How well do first-principles methods describe Ta2B (I4/mcm)?

Lattice constant c
- measured: 4.864 Å (CuAl2 type, X-ray diffraction)
- calculated, DFT-r2SCAN: 4.868 Å
- calculated, DFT-PBEsol: 4.85 Å

Debye temperature
- measured: 328 K (calorimetric, traces of γ-TaB, low-temperature specific heat)
- calculated, DFT-r2SCAN: 492 K

Volume
- measured: 13.56 Å³/atom (diffraction)
- calculated, DFT-PBE: 13.73 Å³/atom
- calculated, SevenNet-l3i5 (machine-learned potential): 13.76 Å³/atom
- calculated, DFT (LDA): 13.17 Å³/atom
- calculated, r²SCAN-L: 13.66 Å³/atom
- calculated, DFT-PBEsol: 13.38 Å³/atom
- calculated, DFT-HSE06: 13.56 Å³/atom
- calculated, PET-OMAD-S (machine-learned potential): 13.37 Å³/atom
- calculated, MACE-MPA-0 (machine-learned potential): 13.73 Å³/atom
- calculated, PET-MAD-S 1.6 (machine-learned potential): 13.59 Å³/atom
- calculated, DFT-r2SCAN: 13.58 Å³/atom
- calculated, PET-OMat-S (machine-learned potential): 13.79 Å³/atom

Lattice constant a
- measured: 5.78 Å (CuAl2 type (C16))
- measured: 5.778 Å (tetragonal)
- measured: 5.79 Å (C16)
- measured: 5.783 Å (tetragonal)
- calculated, DFT-PBEsol: 5.755 Å
- calculated, DFT-r2SCAN: 5.79 Å

Band gap
- measured: 0 eV (C16 (Al2Cu type), a metal, no gap)
- calculated, DFT-PBE: 0.00 eV
- calculated, LAK: 0.00 eV
- calculated, DFT-HSE06: 0.00 eV
- calculated, WC: 0.00 eV
- calculated, r²SCAN-L: 0.00 eV
- calculated, revTPSS: 0.00 eV
- calculated, TPSS: 0.00 eV
- calculated, DFT-PBEsol: 0.00 eV
- calculated, DFT (LDA): 0.00 eV
- calculated, optB88-vdW: 0.00 eV
- calculated, DFT-r2SCAN: 0.00 eV
- calculated, vdW-DF3-opt2: 0.00 eV
- calculated, SCAN: 0.00 eV
- calculated, rSCAN: 0.00 eV

Density
- measured: 15.21 g/cm³ (tetragonal, theoretical density from lattice)
- measured: 15.2 g/cm³ (tetragonal)
- measured: 15.18 g/cm³ (C16, X-ray density)
- calculated, DFT-r2SCAN: 15.2 g/cm³
- calculated, DFT-PBEsol: 15.41 g/cm³
- calculated, DFT-PBE: 15.02 g/cm³